PBEsol predicts that a copper dopant on a nickel site in NiO (R-3m) (1 out of 14) has a lattice constant a of 2.924 Å, a lattice constant c of 7.108 Å, a mean distance from the doped site to its 6 nearest neighbours of 2.123 Å and a change in volume per atom of 0.303 %.

HSE06 gives Cd6ZnHgSe8 (P1) (remark: doubtful: it includes the strain energy of another functional's geometry) an energy of mixing from Cd3ZnSe4 and Cd3HgSe4 in the Pc structure of -0.275 meV/atom.

PET-OMat-S (machine-learned potential) predicts that a Ge2NiPt(010) slab (Pmc21) (11.9 Å slab) has a surface energy of 1.44 J/m2.

r2SCAN predicts that a neutral interstitial hydrogen atom in α-quartz GeO2 (27-site supercell) has a calculated widest gap near the Fermi level of 3.811 eV and a calculated gap between filled and empty levels of 0.000 eV. Experimentally, undoped GeO2 (hexagonal, quartz type, P3121) has a band gap of 6.6 eV.

LDA predicts that a L10 CoNi(110) slab (5.1 Å slab) has a work function of 4.79 eV.

PBEsol predicts that a (110) film of CdO (about 8 Å thick) (remark: doubtful) has a height between the outermost atoms of 6.424 Å.

r2SCAN gives a wurtzite CdSe(10-10) slab (18.6 Å slab) an ionization potential of 5.94 eV. As measured, CdSe (wurtzite, P63mc) has an ionisation energy of 6.62 eV (photothreshold).

PBE predicts that a lead dopant on a copper site in CuGaTe2 (R-3m) (1 out of 7) has a substitution energy of -0.11 eV.

PBEsol gives an InTe(101) slab (I4/mcm) (10.7 Å slab) a mean distance to the nearest neighbour of 2.883 Å, a distance between the film's outermost nuclei of 8.975 Å and a shortest distance between two atoms of 2.678 Å.

PBEsol gives a NbO5Ta(010) slab (P21/m) (3.8 Å slab) a surface energy of 0.61 J/m2.

LDA gives Pd2InAs (Pmn21) a formation energy of -0.47 eV/atom.

PBE gives Na2TaNbO6 (Fm-3m) a lattice constant a of 7.954 Å, a density of 5.488 g/cm³, a mean distance to the nearest neighbour of 2.152 Å and a mean distance from Na to its 12 nearest neighbours of 2.812 Å.

LDA gives MoSeTe (R3m) a formation energy of -0.45 eV/atom.

r2SCAN+rVV10 predicts that a sulfur dopant on an oxygen site (site 1 of 4) in CdO6Sn5 (Pmm2) (1 out of 12) has a density of states within about 0.4 eV of the Fermi level of 0.097 states/eV per atom.

PET-MAD-S 1.6+D3(BJ) (machine-learned potential) predicts that the (11-20) surface of BeHg2Zn2Te5 (R3m) (4.4 Å film) has a surface energy of 0.31 J/m2.

PBEsol gives the (11-20) surface of In3PAsSb (P3m1) (4.4 Å film) an ionization potential of 5.09 eV.

PBE predicts that a FeGePtSi(100) slab (P21) (14.2 Å slab) (remark: doubtful) has a mean distance to the nearest neighbour of 2.342 Å, a distance between the film's outermost nuclei of 13.10 Å and a shortest distance between two atoms of 2.297 Å.

PBEsol gives the (111) surface of AuCu3-type ScIn3 (Pm-3m) (12.9 Å film) a mean distance to the nearest neighbour of 3.072 Å, a distance between the film's outermost nuclei of 10.69 Å and a shortest distance between two atoms of 2.999 Å.

PBEsol predicts that the (110) surface of AgCuAl2 (P4mm) (4.0 Å film) (remark: doubtful) has a density of states within about 0.2 eV of the Fermi level of 0.388 states/eV per atom.

HSEsol gives F6RbSb (R-3) a calculated band gap of 7.58 eV.

optB86b-vdW gives a CoGeNiSi(010) slab (Pmn21) (15.8 Å slab) a work function of 4.81 eV.

r2SCAN gives a neutral zinc antisite on the magnesium site in MgO3Zn2 (P21) (24-site supercell) a mean outward shift of the defect site's first shell of neighbours of 0.017 Å and a largest shift of a host atom of 0.027 Å.

SCAN predicts that CdMgS2 (P3m1) has a calculated band gap of 2.49 eV.

HSE06 predicts that a neutral missing titanium atom (site 2 of 2) in ordered Hf0.25Ti0.75O2 (Immm) (36-site supercell) (remark: doubtful) has a net spin moment of the cell of 4 μB.

PBEsol predicts that Al5In3Ga2As10 (Pm) has a hole mass (harmonic mean over directions) of 0.130 m_e and an energy of mixing from In4GaAs5 and Al4GaAs5 in the Cm structure of 6.460 meV/atom.

LDA predicts that a Cu(311) slab (12.8 Å slab) has a work function of 4.85 eV. Experimentally, the (311) surface of Cu (Fm-3m) has a work function of 4.42 eV ((311) face).

PBEsol predicts that Ga4AlPAs4 (Imm2) (remark: without LO-TO splitting) has a highest zone-center phonon of 412 cm-1.

r2SCAN gives Ge2SnSiO8 (Pmmm) a hole mass (harmonic mean over directions) of 1.493 m_e.

r2SCAN gives a neutral tin antisite on the silver site (site 5 of 8) in Ag12SbSn3 (Pmm2) (32-site supercell) a mean outward shift of the defect site's first shell of neighbours of 0.066 Å and a largest shift of a host atom of 0.115 Å.

PBEsol gives a neutral Co-on-Al antisite (next to 6 Al, 4 Co and 4 Ir) in IrCoCuAl3 (P4mm) (24-atom cell, from the pure elements) a formation energy of 2.04 eV.

PBE gives TiIrSi2 (P21/m) a density of states within about 0.2 eV of the Fermi level of 0.537 states/eV per atom.

HSE06@PBE predicts that an ordered LiTa0.5Nb0.5O3(11-20) slab (R-3) (10.3 Å slab) has a calculated band gap of 5.06 eV.